Formula & Space group & expt. & Method & v$_L$ [km/s] & Shear-wave speed [km/s] & Debye temperature (Θ$_D$) [K] \\
\hline
ordered Mg$_{0.75}$Cd$_{0.25}$ & P6$_3$/mmc & Debye temperature = 290 K (calorimetric, low-temperature limit) & AM05 & 4.51 & 2.50 & 299 \\
Li$_2$MoO$_4$ & R$\bar{3}$ & - & optB88-vdW & 4.79 & 2.39 & 331 \\
cubic GaP & - & longitudinal speed of sound = 6.33 km/s, transverse speed of sound = 3.75 km/s, Debye temperature = 446 K (sphalerite) & DFT (PBE) & 6.02 & 3.58 & 426 \\
D019 Sc$_3$In & - & Debye temperature = 343 K (from elastic constants, sound velocity) & rVV10 & 5.12 & 2.95 & 342 \\
Nd2Zr2O7 & Fd-3m & Debye temperature = 514 K (pyrochlore, powder, calorimetric, heat capacity) & revTPSS & 6.75 & 3.77 & 519 \\
CsH$_2$PO$_4$ & P2$_1$/m & - & r2SCAN+D4 & 3.46 & 1.83 & 240 \\
A15 Cr$_3$Ir & - & Debye temperature = 449 K (A15) & r2SCAN+D4 & 5.44 & 3.16 & 442 \\
L10 TiRh & - & TiRh (phase not stated): Debye temperature = 383 K (calorimetric) & DFT (PBE) & 5.55 & 2.44 & 333 \\
CsCl-type TmCd & Pm$\bar{3}$m & - & PBE+D3 & 3.35 & 1.79 & 200 \\
rhombohedral Sb2Te3 & R-3m & longitudinal speed of sound = 2900 m/s, or 2.9 km/s (bulk reference value), transverse speed of sound = 1.75 km/s (polycrystal, 300 K, resonant ultrasound), Debye temperature = 160 K (approximate value) & vdW-DF2 & 2.63 & 1.52 & 143 \\
chalcopyrite CuFeS$_2$ & - & longitudinal speed of sound = 4.72 km/s (tetragonal chalcopyrite, ceramic, 300 K, ultrasonic 5 MHz transducer), transverse speed of sound = 2.536 km/s (tetragonal chalcopyrite, ceramic, 300 K, ultrasonic 5 MHz transducer), Debye temperature = 319 K (tetragonal chalcopyrite, ceramic, 300 K, from elastic constants, derived from ultrasonic sound velocities) & DFT (PBE) & 5.00 & 2.34 & 298 \\
rutile NiF$_2$ & - & longitudinal speed of sound = 6.147 km/s (rutile, 300 K, isotropic Hill average from single-crystal elastic constants, ultrasonic pulse), transverse speed of sound = 3.088 km/s (rutile, 300 K, isotropic Hill average from single-crystal elastic constants, ultrasonic pulse), Debye temperature = 459 K (single crystal, from elastic constants) & DFT (PBEsol) & 6.07 & 2.93 & 430 \\
GdMnO3 & Pnma & Debye temperature = 474 K (calorimetric, approximate, from low-temperature specific heat) & DFT (PBE) & 5.53 & 2.98 & 431 \\
fluorite-type LuH$_2$ & Fm$\bar{3}$m & Debye temperature = 361 K & revPBE & 4.24 & 2.52 & 373 \\
rock-salt AgCl & Fm-3m & longitudinal speed of sound = 3.114 km/s (rock salt, 295 K, Hill average of single-crystal elastic constants, ultrasonic pulse), transverse speed of sound = 1.194 km/s (rock salt, 295 K, Hill average of single-crystal elastic constants, ultrasonic pulse), Debye temperature = 180 K & MS2 & 3.23 & 1.13 & 135 \\
AuBe5-type ZrNi5 & F-43m & Debye temperature = 485 K (AuBe5 type) & BLYP & 5.59 & 2.92 & 411 \\
hcp Ru & - & longitudinal speed of sound = 6.78 km/s (single crystal, 295 K), transverse speed of sound = 3740 m/s (hcp), Debye temperature = 600 K (hexagonal) & PBE+D3 & 7.04 & 4.12 & 571 \\
B33 ZrNi & Cmcm & Debye temperature = 270 K (CrB type) & rVV10 & 5.07 & 2.23 & 285 \\
SrAuSi3 & I4mm & Debye temperature = 410 K (polycrystal, calorimetric, low-temperature specific heat) & DFT (PBEsol) & 4.85 & 2.63 & 326 \\
chalcopyrite CdSnAs$_2$ & - & transverse speed of sound = 2.06 km/s, Debye temperature = 228 K (chalcopyrite, ceramic, calorimetric, heat capacity) & SCAN & 3.98 & 2.13 & 231 \\
PtTe & R$\bar{3}$m & - & r2SCAN+rVV10 & 3.02 & 1.57 & 179 \\
CrSb2 & Pnnm & Debye temperature = 290 K (marcasite/loellingite type, 90 K, calorimetric, maximum of the temperature-dependent Debye temperature) & LAK & 4.04 & 2.45 & 273 \\
rock-salt LaN & - & Debye temperature = 300 K (B1, calorimetric, computed per mole of metal atoms only, low-temperature specific heat) & r2SCAN+rVV10 & 5.82 & 3.27 & 410 \\
zhangpeishanite (BaClF) & - & - & AM05 & 3.85 & 2.03 & 237 \\